Computed values

r²SCAN predicts that KRbCaZn2Se4 (Cm) has a conduction-band effective mass of 0.25 m_0.
GGA-PBEsol predicts that Ba2CaSe3 (P-3m1) has an atomic volume of 31.7 Å³/atom.
HSE gives LaScPt2Ge2 (P-3m1) a compression modulus of 123 GPa.
PET-OMat-S (machine-learned potential) gives L12 CoPt3 an atomic volume of 14.6 Å³/atom. Experiment gives it a volume of 14.06 Å³/atom (diffraction).